Simulation summary

Within DFT-r2SCAN, RhIrMg4Ge2 in P-6m2 (remark: doubtful) is found to have a c-axis electron-phonon resistivity at 300 K of 173.7 μΩ-cm.
Within DFT-PBEsol, BaMgZn in P4/nmm (remark: doubtful) is found to have a c-axis electron-phonon resistivity at 300 K of 140.1 μΩ-cm.
Within DFT-PBEsol, Al2CuAg3 in P3m1 (remark: doubtful) is found to have a c-axis electron-phonon resistivity at 300 K of 7.524 μΩ-cm.
TaHfCN in R3m was studied in DFT-r2SCAN, where its c-axis electron-phonon resistivity at 300 K equals 35.74 μΩ-cm, its λ equals 0.841 and its 300 K electron mean free path equals 3.872 nm.
LaPt3Cu2 in P6/mmm was studied in DFT-r2SCAN, where its c-axis electron-phonon resistivity at 300 K equals 14.36 μΩ-cm.
Within DFT-r2SCAN, AlB2-type HfB2 (remark: doubtful: two programs disagree under PBEsol) is found to have a c-axis electron-phonon resistivity at 300 K of 5.696 μΩ-cm. In experiments on HfB2 (P6/mmm), the resistivity is 10 μΩ cm.
Zn3ZrTi2 in P4/mmm (in the Ti2NbZn3 lattice) was studied in DFT-PBEsol, where its c-axis electron-phonon resistivity at 300 K equals 35.20 μΩ-cm, its λ equals 0.420 and its 300 K electron mean free path equals 5.224 nm.
Within DFT-PBEsol, MgSrAu2Zn2 in P-3m1 (remark: doubtful) is found to have a c-axis electron-phonon resistivity at 300 K of 28.93 μΩ-cm.
Within DFT-PBEsol, Al7ZnSr2 in P-4m2 (remark: doubtful) is found to have a c-axis electron-phonon resistivity at 300 K of 75.93 μΩ-cm.
Within DFT-r2SCAN, AuNiBa2As2 in P-6m2 (remark: doubtful) is found to have a c-axis electron-phonon resistivity at 300 K of 8371 μΩ-cm.
Within DFT-PBEsol, NbW4MoC6 in P-6m2 (remark: doubtful) is found to have a c-axis electron-phonon resistivity at 300 K of 100.1 μΩ-cm.
Within DFT-r2SCAN, hcp Au (relaxed from hcp) is found to have a c-axis electron-phonon resistivity at 300 K of 3.680 μΩ-cm and a 300 K electron mean free path of 26.35 nm. Experiment gives Au (Fm-3m) a resistivity of 2.214 μΩ cm (polycrystal, 293 K, handbook value).